Computed values

formula  symmetry  case  theory  remark  result  observed
Fe2Si  I4/mmm  (001) surface, 13.2 Å film  DFT-PBEsol  -  calculated energy gap 0.00 eV  -
Hf3TiS8  P2/m  -  SevenNet-0+D3(BJ) (machine-learned potential)  without LO-TO splitting  maximum zone-center phonon frequency (no LO-TO splitting) 341 cm⁻¹  -
YSc2In2N5  C2/m, monoclinic  (100)-oriented surface, 9.5 Å thick film  DFT-PBEsol  doubtful: it includes the strain energy of another functional's geometry  surface energy γ 2.19 J/m^2  -
InGaBAs3  P3m1  neutral As vacancy (next to 3 B and 1 In), 24-atom cell, from the pure elements  PET-MAD-S 1.6 (machine-learned potential)  -  energy of formation 1.84 eV  -
monoclinic molybdenum(IV) telluride  -  nanosheet, thickness 1 layer  DFT (LDA)  -  near-Fermi-level density of states (DOS, window half-width ≈ 0.2 eV) 0.234 states/eV per atom  -
rutile iridium(IV) oxide  -  (110)-oriented surface, 12.6 Å thick film  DFT-PBE  doubtful: it includes the strain energy of another functional's geometry  surface energy γ 1.43 J/m^2  -
Mn3Ir  P6_3/mmc, hexagonal  (0001)-oriented surface, 6.0 Å thick film  WC  doubtful: it includes the strain energy of another functional's geometry  surface energy γ 3.16 J/m^2  -
Zn5Se2Te3  R3m, rhombohedral  (11-20)-oriented surface, 8.5 Å thick film  DFT-PBE  -  calculated energy gap 1.67 eV  -
zinc-blende cadmium(II) telluride  -  (110)-oriented surface, 4.7 Å thick film  RPBE  -  electron affinity χ 3.32 eV  CdTe (F-43m): electron affinity 4.28 eV
Ir2B3  C2/m, monoclinic  (100)-oriented surface, 10.5 Å thick film  optB88-vdW  -  E_vac − E_F 5.30 eV  -
B1 lead monosulfide  -  (110)-oriented surface, 6.3 Å thick film  DFT-PBEsol  -  E_vac − E_F 4.32 eV  PbS (Fm-3m): work function 4.8 eV
Ti2NCl  P-6m2  (11-20) surface, 6.0 Å film  DFT-PBE  -  E_vac − E_F 3.21 eV  -
barium zirconium oxide (BaZrO3)  R-3m, rhombohedral  (111) biaxial strain, ε_∥ = -2%  DFT-PBE  -  a-axis length 5.860 Å; cell length c 7.435 Å  -
β-plumbous fluoride  -  (111)-oriented surface, 3.5 Å thick film  DFT (LDA)  doubtful: it includes the strain energy of another functional's geometry  surface energy γ 0.49 J/m^2  -
LaRhSi3  I4mm, tetragonal  (100)-oriented surface, 12.7 Å thick film  DFT-r2SCAN  -  E_vac − E_F 3.86 eV  -
Fe12Pt3Pd  I4/mmm, tetragonal  -  DFT-r2SCAN  -  near-Fermi-level density of states (DOS, window half-width ≈ 0.4 eV) 0.838 states/eV per atom; spin polarization ratio near the Fermi energy -71.36 %; largest local spin magnetic moment μ_spin 3.021 μ_B  -
Ni2ZnGe  Fm-3m  -  DFT-PBEsol  -  near-Fermi-level density of states (DOS, window half-width ≈ 0.4 eV) 0.515 states/eV per atom  -
CdZnSe2  P3m1, trigonal  (11-20)-oriented surface, 6.2 Å thick film  HSE06@PBE  -  calculated energy gap 2.84 eV  bulk CdZnSe2 (alloy, F-43m): band gap 2.1 eV (experimental value quoted from Adachi's 2009 compilation)
GeSiCSn  P3m1, trigonal  neutral vacancy on the Si sublattice (next to 1 C), 32 atoms/cell  r2SCAN+D3(BJ)  doubtful  total magnetization of the cell 0.428 μ_B; largest local spin magnetic moment μ_spin 0.383 μ_B  -
GaAlNP  P3m1, trigonal  (11-20)-oriented surface, 5.2 Å thick film  DFT-r2SCAN  -  electron affinity χ 4.06 eV  -
Ga3Al3Sb2P4  Cm, monoclinic  -  DFT-PBEsol  -  ΔH_mix relative to GaAlP2 (Cm) and GaAlSb2 (Cm) 30.16 meV atom⁻¹  -
Ge3SiO8  C2  Bi substituting for Ge (site 2 of 2), 16.7% Bi  DFT-r2SCAN  -  total magnetization of the cell 1 μ_B; largest local spin magnetic moment μ_spin 0.271 μ_B  -
tetragonal zirconium(IV) oxide  -  (100)-oriented surface, 14.3 Å thick film  DFT-r2SCAN  -  electron affinity χ 2.02 eV  ZrO2 (phase not stated): electron affinity 2.4 eV
h-gallium monotelluride  -  nanosheet, thickness 1 layer  PBE+D3(BJ)  -  formation enthalpy -0.24 eV per atom  -